CaPbTe2 [P4/mmm]
functional: DFT-r2SCAN
bulk modulus: 41 GPa

KH [Fm-3m]
functional: DFT-PBEsol
bulk modulus: 15 GPa
experiment: bulk modulus 15.6 GPa (powder, high-pressure X-ray diffraction)